Simulation summary

r²SCAN+rVV10 gives Pd<sub>5</sub>AlI<sub>2</sub> [I4/mmm] a volume per atom of 20 Å³/atom. In the lab, it shows a volume of 20.07 Å³/atom (diffraction).
r²SCAN+rVV10 gives the (131) surface plane of Sc<sub>5</sub>Se<sub>6</sub> [C2/m] a γ<sub>surf</sub> of 0.7 J/m².
HSE06 gives Sr<sub>2</sub>Bi<sub>2</sub>O<sub>2</sub>Te<sub>3</sub> [C2/m] a computed band gap of 1.3 eV.
r²SCAN with the coupling to phonons predicts that BaRh6Si4 [P-6m2] has a Sommerfeld coefficient γ (r2SCAN, SOC-corrected where applicable) of 10.33 mJ/(mol K²).
HSE06 predicts that Cs<sub>2</sub>SnTe<sub>5</sub> [I4/mcm] has a computed direct band gap of 1.16 eV.
r2SCAN predicts that Zr<sub>2</sub>AlSi<sub>2</sub> [P4/mbm] has a root-mean-square Fermi speed ⟨v_F²⟩^(1/2) of 3.58 10⁵ m/s, an a-axis plasma energy ħω_p of 4.00 eV, a plasma frequency for light polarized along b of 4.00 eV and an ω<sub>p</sub>,c of 3.28 eV.
HSE06 predicts that Cd<sub>3</sub>Se<sub>2</sub>S [Cc] has a computed direct band gap of 1.69 eV.
HSE06 predicts that GaTiO3 [P-3] (temperature: 300) has a phonon thermal conductivity in the direction of highest conductivity at room temperature from HSE06 Boltzmann transport calculations of 14.84 W/mK, a κ<sub>L</sub>,avg (300 K, isotopically pure, BTE, HSE06) of 13.68 W/mK, a Γ<sub>4ph</sub>/Γ<sub>total</sub> of heat-carrying modes (300 K, BTE, HSE06) of 8.8 %, a MFP below which phonons contribute 50% of κ<sub>lat</sub> at room temperature (HSE06, BTE) of 194.5 nm, a lattice contribution to the a-axis thermal conductivity at room temperature (HSE06 + BTE) of 14.84 W/mK and a κ<sub>L</sub> along b at room temperature (BTE, HSE06) of 14.84 W/mK.
r²SCAN, for the best-conducting or the mean polarisation gives Th<sub>3</sub>Ni<sub>3</sub>Sn<sub>4</sub> [I-43d] (remark: above a zero of ε1 at 1.16 eV that is too damped to count) a lowest plasmon energy (best-conducting or mean polarization) of 14.46 eV.
HSE06 with spin-orbit coupling where it matters, averaged at 300 K, over all directions predicts that chalcopyrite ZnSiP<sub>2</sub> [I-42d] has a HSE06 mean hole effective mass m<sub>h</sub>* of 0.47 m_e. In the lab, it shows a hole mass of 0.4 m_e (300 K, Hall effect).
a photodiode's simulation (drift-diffusion, with HSE06's gap and carriers and r²SCAN+rVV10's spectrum) gives InSe2 [C2/m] a photodetector bandwidth of 15.06 GHz, a η × f<sub>3dB</sub> of 1.20 GHz, a photocurrent density at saturation of 4498.0 A/cm² and a photodiode quantum efficiency (QE) at 850 nm of 8 %.
rev-vdW-DF2 predicts that Nb<sub>3</sub>AlC<sub>2</sub> [P6<sub>3</sub>/mmc] has a ρ of 6.81 g/cc, a formation energy ΔE<sub>cp</sub> relative to the most competing phases of -6 meV/atom and a DOS at the Fermi level of 0.28 per eV per atom.
G0W0@r²SCAN (with r²SCAN's spin-orbit coupling added) predicts that In<sub>3</sub>PTe<sub>3</sub> [R3m] has a computed direct bandgap E<sub>g</sub>,dir (G0W0 with SOC) of 1.56 eV and a computed G0W0+SOC direct–fundamental gap difference of 0.00 eV.
r2SCAN predicts that ScTi<sub>2</sub>Pb [Cmcm] has a formation enthalpy of -0.2 eV per atom.
r²SCAN+rVV10 predicts that Bi<sub>2</sub>Ge<sub>2</sub>Se<sub>5</sub> [P-3m1] has a computed band gap of 0.6 eV.
the Bethe-Salpeter equation for an X-ray absorption spectrum (on r²SCAN's bands) gives Ho<sub>2</sub>O<sub>2</sub>(SO<sub>4</sub>) [C2/c] (remark: at one of O's 3 sites) a Bethe–Salpeter O 1s photoabsorption cross section at the lowest-energy peak of 2.58 Mb.